Calculated properties

Cd₃ZnTe₄ [R3m, no. 160] was studied in Stillinger-Weber (force field), where its elastic stiffness constant C44 equals 17.04 GPa, its isotropic Poisson ratio (VRH) equals 0.309, its longitudinal acoustic velocity (polycrystalline average) equals 3.520 km/s, its shear sound speed (polycrystalline) equals 1.850 km/s and its θD^el equals 193.2 K.

Ga4BAs5 [I-4m2] (+2% uniaxial strain along [100], other dimensions held) was studied in GFN1-xTB (tight binding) (remark: without LO-TO splitting), where its highest phonon wavenumber at q = 0 (without LO–TO splitting) equals 505 cm-1.

Fe₇CoN₂ [I4/mmm, no. 139] was studied in MS0, where its electronic DOS in a window of about ±0.2 eV centered on the Fermi energy equals 0.515 states/eV per atom, its spin polarisation near the Fermi level equals -54.78 % and its largest atomic spin magnetic moment equals 3.098 μ_B.

Within HSE06, WRu2Zn [Fm-3m] (at 10 GPa) is found to have an electronic DOS in a window of about ±0.2 eV centered on the Fermi energy of 0.068 states/eV per atom.

Within PBEsol, YZnSn2 [P4/nmm] is found to have an atomic volume of 22.4 Å3/atom.

Within PBEsol, Li2ScO6I [R-3] (at 8 GPa) is found to have a calculated E_gap of 2.87 eV.

Nb₅In [P4/mmm, no. 123] (+1.2% (001) biaxial strain) was studied in r²SCAN+D3(BJ)-ATM, where its electronic DOS in a window of about ±0.2 eV centered on the Fermi energy equals 0.731 states/eV per atom, its E_strain equals 4.284 meV per atom and its mean in-plane stress σ∥ (positive = tensile) equals 3.174 GPa.

Cs₂HgGeSe₄ [I4̄2m, no. 121] was studied in r²SCAN, where its hole effective mass mh* harmonically averaged over directions equals 0.766 m₀.

Within PBEsol, Mg₃BN₃ [P4/mmm, no. 123] (uniaxial strain ∥ [001]: +1.2%) is found to have an atomic volume of 10.7 Å3/atom. When unstrained Mg3BN3 (P63/mmc) is measured, the volume is 12.46 Å³/atom (diffraction).

Within r²SCAN+D3(BJ), cinnabar (HgS) (+1.6% (112̄0) biaxial strain) is found to have an atomic volume of 24.6 Å3/atom. Experiment gives unstrained HgS (P3221) a volume of 23.55 Å³/atom (diffraction).

Within LDA, Cd2MgS2Te [Imm2] is found to have a ΔEf of -0.78 eV atom⁻¹.

TlAlCl₂F₄ [C2/m, no. 12] was studied in PBEsol, where its lowest zone-centre optic mode frequency (negative when imaginary) equals 69.18 cm-1, its relative permittivity εr (electronic contribution, averaged over directions) equals 3.213 and its n∞ (orientational average) equals 1.792.

Rb₄SSe [P4/mmm, no. 123] (+0.5% (001) biaxial strain) was studied in HSE06, where its calculated E_gap equals 2.78 eV.

Within WC, epsilon-Ti₂N [P4₂/mnm, no. 136] (uniaxial strain ∥ [110]: +1.5%) is found to have an electronic DOS in a window of about ±0.2 eV centered on the Fermi energy of 0.497 states/eV per atom.

Within PET-OMat-S (machine-learned potential), Sc₆Bi₃SbTe₂ [C2, no. 5] is found to have a shear sound speed (polycrystalline) of 2.079 km/s and a θD^el of 231.4 K.

Within PET-OMat-S (machine-learned potential), NbCo2Zn [Fm-3m] (+2.4% biaxial strain in the (001) plane) is found to have an E_strain of 7.585 meV per atom and a mean in-plane stress σ∥ (positive = tensile) of 3.959 GPa.

α-KHF₂ was studied in r²SCAN, where its ΔEf equals -2.43 eV atom⁻¹. When KHF2 (I4/mcm) is measured, the formation enthalpy is -221.72 kcal/mol (α, 298 K).

Within r²SCAN+D3(BJ)-ATM, ScPdCuGe2 [I-4m2] is found to have an electronic DOS in a window of about ±0.2 eV centered on the Fermi energy of 0.334 states/eV per atom.

Within PBEsol+D3(BJ), alpha-AgGaO₂ [R3̄m, no. 166] (at 2.5 GPa) is found to have a calculated lowest direct band-gap energy E_dir of 1.913 eV. In experiments on AgGaO2 (β, cristobalite structure, Pna21) at ambient pressure, the band gap is 2.18 eV.

Within r²SCAN, Ta₂SiGe [P2/m, no. 10] is found to have a ⟨d⟩ from the Ta site to its 12 NNs of 2.875 Å.

Within LDA, In3AlSb2As2 [Pmm2] is found to have a ΔEf of -0.18 eV atom⁻¹.

Within r²SCAN, CuGa₃P₂Te₂ [P4̄m2, no. 115] is found to have a hole effective mass mh* harmonically averaged over directions of 0.219 m₀.

Ag3InSnBi [R3] was studied in MACE-MPA-0 (machine-learned potential) (remark: doubtful), where its ΔEf equals 0.04 eV atom⁻¹.

Zr₂CuH₂ [I4/mmm, no. 139] was studied in LDA, where its atomic volume equals 11.8 Å3/atom.